Calculated properties

crystal  symmetry  system  method  calculated electronic band gap [eV]  measured
tantalum tungsten selenide (TaWSe<sub>4</sub>)  No. 51  two-dimensional structure, number of layers: 1  HSE06  0.0  -
intermetallic PdCu<sub>4</sub>Zn<sub>5</sub>  No. 123  -  HSE06  0.0  -
lutetium cobalt germanide (LuCo<sub>2</sub>Ge<sub>2</sub>)  No. 139  (100) face, 5.8 Å thick  HSE06  0.0  -
(010)-oriented intermetallic Co<sub>2</sub>Pt<sub>4</sub>CuAl surface  No. 8  4.1 Å thick  r²SCAN  0.0  -
intermetallic PtNi<sub>3</sub>  No. 12  -  mBEEF  0.0  -
ZrTiSn  -  (001) film, about 8 Å thick (on the ordered crystal's own axes)  PBEsol+SOC  0.0  -
zirconium gallium boride (Zr<sub>2</sub>GaB)  No. 166  -  r2SCAN+SOC  0.0  -
yttrium gallium copper oxide (Y<sub>3</sub>GaCu<sub>4</sub>O<sub>8</sub>)  No. 12  -  HSE06  2.7  -
rubidium palladium oxide (Rb<sub>2</sub>PdO<sub>2</sub>)  No. 36  (010) face, 11.2 Å thick  WC  0.8  -
CsCl-type LaAg  Pm-3m  (110) surface, 13.3 Å film  r²SCAN  0.0  bulk LaAg (Pm-3m): band gap 0 eV (a metal, no gap)
francium lutetium sulfide (FrLuS<sub>2</sub>)  No. 166  -  HISS  3.3  -
InGa3AlP5  Imm2  (100) surface, 3.9 Å film  HSE06  2.4  -
MgYAu2Zn2  P-3m1  (11-20) surface, 4.4 Å film  r²SCAN  0.0  -
intermetallic MnCoPtGa  No. 216  -  HSE06  0.0  -
gold silver sulfide (AuAg<sub>2</sub>S<sub>2</sub>)  No. 139  (101) face, 10.8 Å thick  HSE06  0.0  -
cobalt aluminum silicide (Co<sub>3</sub>Al<sub>2</sub>Si)  No. 123  (110) face, 3.9 Å thick  HISS  0.0  -
uranium molybdenum nitride (UMoN<sub>4</sub>)  No. 123  -  PBEsol  0.0  -
(11-20)-oriented KBiSTe surface  No. 160  4.3 Å thick  GW (G0W0@r2SCAN)  3.9  -
zirconium titanium nitride (Zr<sub>2</sub>Ti<sub>2</sub>N<sub>3</sub>)  No. 12  (001) face, 10.2 Å thick  r2SCAN+rVV10+SOC  0.0  -
(100)-oriented Ga<sub>5</sub>NAs<sub>4</sub> surface  No. 44  7.7 Å thick  PBEsol  1.3  -
lithium azide (LiN<sub>3</sub>)  No. 12  (010) face, 9.9 Å thick  TASK  5.2  -
L10 CoNi  -  -  r2SCAN+SOC  0.0  -
zinc tungsten nitride (ZnWN<sub>2</sub>)  No. 194  (11-20) face, 7.2 Å thick  HSE06  0.8  -
PtSiS  -  (100) thin film, around 9 angstroms thick, outermost sulfur swapped out for tellurium  N12-SX  0.6  -
(100)-oriented CdZn<sub>2</sub>STe<sub>2</sub> surface  No. 44  12.6 Å thick  HISS+SOC  2.4  -
Ba<sub>2</sub>AsH  No. 129  -  RS-DDH  1.3  -
radium chromium sulfide (RaCrS<sub>2</sub>)  -  (001) thin film, ca. 9 Å thick, in the ordered crystal's own setting, outermost S sites occupied by Te  PBEsol  0.0  -
manganese cadmium germanide (Mn<sub>3</sub>CdGe<sub>2</sub>)  No. 191  -  HSE06  0.0  -
ordered GeSe<sub>0.5</sub>Te<sub>0.5</sub>  No. 26  two-dimensional structure, number of layers: 1  HSE06  1.3  -
intermetallic Sc<sub>3</sub>NiPtCu<sub>3</sub>  No. 190  -  PBEsol  0.0  -
MgAgP  F-43m  -  HSE06  0.8  -
(11-20)-oriented intermetallic Sc<sub>2</sub>AuGa<sub>3</sub> surface  No. 156  6.5 Å thick  AM05  0.0  -